DFT results

| Compound | Symmetry | Method | Result | experimental value |
|---|---|---|---|---|
| BaLaGaTcO6 | R3 | DFT-HSE06 | calculated lowest direct bandgap 2.93 eV; mass density 7.21 g/cm³; formation energy ΔE_cp relative to the most competing phases 68 meV atom⁻¹ | - |
| Re5Tc4Ge | Amm2 | DFT-r2SCAN | V/N 14.4 Å3/atom | - |
| ScW2Re2C4 | P6_3mc | DFT-r2SCAN | formation energy from the elements -0.19 eV/atom | - |
| Nb3In | Pm-3n | DFT-r2SCAN | V/N 18.7 Å3/atom | volume = 18.64 Å³/atom (diffraction) |
| alpha-GaF3 | - | AFQMC on cohesion (against r2SCAN) | AFQMC correction to E_coh -0.02 eV/atom | - |
| SrZnSn5 | Cmc2_1 | DFT-r2SCAN | V/N 30.4 Å3/atom | - |
| PbTcO3 | R-3c | DFT-r2SCAN | largest site-resolved magnetic moment 1.53 μ_B; magnetic polarization J 0.00 T; energy by which FM order is favored over the best competing order -315 meV per magnetic atom | - |
| FeOs2Al2 | I4/mmm | DFT-r2SCAN | formation energy from the elements -0.30 eV/atom | - |